Q: What does r²SCAN give for Rh<sub>4</sub>CuAl<sub>3</sub> (Pmmm, orthorhombic) (at 1.5 GPa)?
A: The unit cell dimension a is 2.964 angstrom, the b-axis lattice constant is 4.185 angstrom, the c-axis length is 8.370 angstrom, the mass density is 8.895 g cm⁻³, the ⟨d<sub>NN</sub>⟩ is 2.537 angstrom and the shortest Rh–neighbor distance in the first coordination shell is 2.525 angstrom.

Q: What does HSE06+D3 give for CSe2 (P42/mnm)?
A: The unit cell dimension a is 5.821 angstrom, the c-axis length is 6.323 angstrom, the mass density is 2.634 g cm⁻³, the ⟨d<sub>NN</sub>⟩ is 1.686 angstrom, the shortest Se–neighbor distance in the first coordination shell is 1.686 angstrom and the longest center-to-vertex distance in the Se coordination polyhedron is 1.686 angstrom.

Task: estimate the r²SCAN result for Zn<sub>5</sub>SeTe<sub>4</sub> (Cm, monoclinic) (+1% uniaxial strain parallel to [001]).
Answer: unit cell dimension a 14.13 angstrom, b-axis lattice constant 4.256 angstrom, c-axis length 10.54 angstrom, mass density 5.540 g cm⁻³, ⟨d<sub>NN</sub>⟩ 2.576 angstrom and shortest Te–neighbor distance in the first coordination shell 2.635 angstrom

Q: What does r²SCAN give for Ag<sub>2</sub>CuAl<sub>4</sub> (R3m, rhombohedral)?
A: The unit cell dimension a is 2.890 angstrom, the c-axis length is 45.14 angstrom, the mass density is 5.907 g cm⁻³, the ⟨d<sub>NN</sub>⟩ is 2.684 angstrom, the shortest Ag–neighbor distance in the first coordination shell is 2.769 angstrom and the longest center-to-vertex distance in the Ag coordination polyhedron is 2.890 angstrom.

Q: What does r²SCAN give for Ge<sub>3</sub>Si<sub>2</sub>C (P3m1, trigonal) (-1.5% uniaxial strain parallel to [0001])?
A: The unit cell dimension a is 3.702 angstrom, the c-axis length is 18.21 angstrom, the mass density is 4.395 g cm⁻³, the ⟨d<sub>NN</sub>⟩ is 2.181 angstrom, the shortest Ge–neighbor distance in the first coordination shell is 2.007 angstrom and the longest center-to-vertex distance in the Ge coordination polyhedron is 2.427 angstrom.

Task: estimate the PBEsol result for Mn5In (Cmmm) (-2% uniaxial strain along [010]).
Answer: unit cell dimension a 3.861 angstrom, b-axis lattice constant 9.877 angstrom, c-axis length 3.850 angstrom, mass density 8.811 g cm⁻³, ⟨d<sub>NN</sub>⟩ 2.411 angstrom and shortest Mn–neighbor distance in the first coordination shell 2.279 angstrom

Q: What does HSE06 give for zinc selenide (R3m, rhombohedral) ((0001) in-plane biaxial strain of +1.5%)?
A: The unit cell dimension a is 4.088 angstrom, the c-axis length is 39.19 angstrom, the mass density is 5.071 g cm⁻³, the ⟨d<sub>NN</sub>⟩ is 2.474 angstrom, the shortest Zn–neighbor distance in the first coordination shell is 2.472 angstrom and the longest center-to-vertex distance in the Zn coordination polyhedron is 2.490 angstrom.
When unstrained ZnSe (F-43m) is measured, the density is 5.27 g/cm³ (300 K).

Task: estimate the r²SCAN result for YRu<sub>3</sub>Si<sub>2</sub> (P6/mmm, hexagonal).
Answer: unit cell dimension a 5.545 angstrom, c-axis length 3.598 angstrom, mass density 7.770 g cm⁻³, ⟨d<sub>NN</sub>⟩ 2.540 angstrom, shortest Si–neighbor distance in the first coordination shell 2.408 angstrom and longest center-to-vertex distance in the Si coordination polyhedron 2.408 angstrom

Q: What does r²SCAN give for Y<sub>2</sub>VAsO<sub>8</sub> (I-4, tetragonal)?
A: The unit cell dimension a is 5.020 angstrom, the c-axis length is 11.20 angstrom, the mass density is 5.081 g cm⁻³ and the ⟨d<sub>NN</sub>⟩ is 1.822 angstrom.

Q: What does HSE06 give for Tl<sub>3</sub>WO<sub>3</sub>F<sub>3</sub> (R3, rhombohedral)?
A: The unit cell dimension a is 6.444 angstrom, the c-axis length is 16.27 angstrom, the mass density is 7.680 g cm⁻³, the ⟨d<sub>NN</sub>⟩ is 2.183 angstrom, the shortest Tl–neighbor distance in the first coordination shell is 2.729 angstrom and the longest center-to-vertex distance in the Tl coordination polyhedron is 2.901 angstrom.

Task: estimate the r²SCAN result for beta-dichromium nitride (at 8 GPa).
Answer: unit cell dimension a 4.724 angstrom, c-axis length 4.349 angstrom, mass density 6.993 g cm⁻³, ⟨d<sub>NN</sub>⟩ 1.900 angstrom, shortest N–neighbor distance in the first coordination shell 1.893 angstrom and longest center-to-vertex distance in the N coordination polyhedron 1.923 angstrom
Experiment gives Cr2N (hexagonal, P-31m) at ambient pressure a = 4.805, c = 4.479 Å (298 K) and a density of 6.51 g/cm³ (theoretical).

Task: estimate the PBEsol result for CaCd<sub>2</sub>P<sub>2</sub> (P-3m1, trigonal) ((0001) in-plane biaxial strain of +2%).
Answer: unit cell dimension a 4.337 angstrom, c-axis length 6.835 angstrom, mass density 4.875 g cm⁻³, ⟨d<sub>NN</sub>⟩ 2.707 angstrom, shortest Cd–neighbor distance in the first coordination shell 2.637 angstrom and longest center-to-vertex distance in the Cd coordination polyhedron 3.156 angstrom
Experimentally, unstrained CaCd2P2 (CaAl2Si2 type, P-3m1) has a density of 4.87 g/cm³ (X-ray density, X-ray diffraction). Experimentally, unstrained CaCd2P2 (P-3m1) has a = 4.277, c = 7.031 Å (diffraction).